Computed values

crystal, space group, system, method, remark, formation energy [eV atom⁻¹], experimental value
Sn4GeSeTe4, R3m, -, r2SCAN, -, -0.23, -
orthorhombic GeSe, -, -, PBEsol, doubtful: it includes the strain energy of another functional's geometry, -0.23, "formation enthalpy = -50.3 kJ/mol, or -0.261 eV/atom (298.15 K, fluorine combustion calorimetry)"
NbTaLu6O14, C2/m, -, MACE-MPA-0 (machine-learned potential), -, -3.54, -
Au3InO2, R-3m, -, PBEsol, doubtful, -0.14, -
SiCO4, C2221, -, PBE, -, -1.80, -
Hg4Cd4Te7Se, P3m1, -, MACE-MPA-0 (machine-learned potential), -, -0.35, -
TiZrHfS6, R3, "isolated sheet, 1 layer", PET-MAD-S 1.6+D3(BJ) (machine-learned potential), -, -1.70, -
MoCrN2, P3m1, -, vdW-DF, doubtful, -0.63, -
ZrTaSnS6, Cm, -, PBE+D3(BJ), -, -1.07, -
AuCoAs2S2, P21, -, PBE, -, -0.17, -
layered alpha-AlLiO2, -, -, rSCAN, doubtful: it includes the strain energy of another functional's geometry, -3.04, "AlLiO2 (P41212): formation enthalpy = -1190 kJ/mol, or -3.08 eV/atom (298 K, Kubaschewski's thermochemical tables)"
Ga6ZnAgHf4, C2/m, -, PBEsol, -, -0.39, -
CoRuV2Si2, Pmn21, -, MACE-MPA-0 (machine-learned potential), -, -0.53, -
ZrSeTe, P-3m1, "sheet, 1 layer", LDA, -, -1.10, -
GaB3P4, P-43m, -, SevenNet-0 (machine-learned potential), -, -0.28, -
CdInAlS4, R3m, "sheet, 1 layer", r2SCAN+D3(BJ), doubtful: it includes the strain energy of another functional's geometry, -0.91, -
SiP, -, isolated sheet, LDA, -, -0.11, -
Sb2SeTe2, R3m, -, LDA, doubtful: it includes the strain energy of another functional's geometry, -0.15, -
Sn2AlAu, P-3m1, -, MACE-MPA-0 (machine-learned potential), -, -0.11, -
Co2PtSi6, Immm, -, r2SCAN, -, -0.44, -
SnRbCsI6, F-43m, -, PBEsol+D3(BJ), -, -1.60, -
HfTa2C3, P-3m1, -, LDA, doubtful: it includes the strain energy of another functional's geometry, -0.82, -
Al3ScY2La2O12, P-4, -, PBE, doubtful: it includes the strain energy of another functional's geometry, -3.27, -
TaNbN2, P-6, -, PBE, -, -1.18, -